Simulation summary

Compound, Symmetry, Case, lab value, Method, Calculated widest gap near the Fermi level [eV], Calculated gap between filled and empty levels [eV]
In2Ga2Se3Te, R3m, -, -, r2SCAN+D3(BJ), 0.357, 0.357
ZrNBr, -, sheet, -, HSE06@PBE, 3.145, 3.145
CaGe2O5, P-1, -, -, PBE, 2.432, 2.432
cubic barium zirconate, "Pm-3m, cubic", -, "band gap = 5.0 eV (perovskite, powder, optical spectroscopy)", RPBE, 3.166, 3.166
cubic Ba2SnTiO6, "Fm-3m, cubic", -, -, PBEsol, 2.671, 2.671
monoclinic MgZn2S3, "Cm, monoclinic", "neutral S vacancy (V_{S}) (site 1 of 6), 36-atom simulation cell", -, r2SCAN+D3(BJ)-ATM, 2.162, 2.162
hexagonal ordered W0.5Mo0.5Se2, "P-6m2, hexagonal", "Se-site As (As_{Se}) (next to 3 Mo), 1 in every 16 substituted", "W0.5Mo0.5Se2 (monolayer, P63/mmc): optical gap = 1.57 eV (monolayer, 300 K, photoluminescence)", HSE06, 1.055, 0.000
antifluorite Li2S, Fm-3m, -, -, rSCAN, 3.849, 3.849
tetragonal ordered Hf0.75Ti0.25O2, "I-42m, tetragonal", -, -, PBE, 3.495, 3.495
Hf2SSe3, Pm, "Te substituting for Se (site 1 of 3), 1 in 12", "undoped Hf2SSe3 (alloy, P-3m1): band gap = 1.35 eV (300 K, optical absorption edge)", r2SCAN+D3(BJ), 0.737, 0.737
orthorhombic ordered Ga0.75Al0.25N, "Pmc2_1, orthorhombic", -, "Ga0.75Al0.25N (alloy, P63mc): band gap = 3.95 eV (film, 106 nm, 300 K, spectroscopic ellipsometry)", r2SCANh, 3.419, 3.419
rhombohedral ordered Mg0.75Zn0.25O, "R-3m, rhombohedral", -, -, revPBE, 3.429, 3.429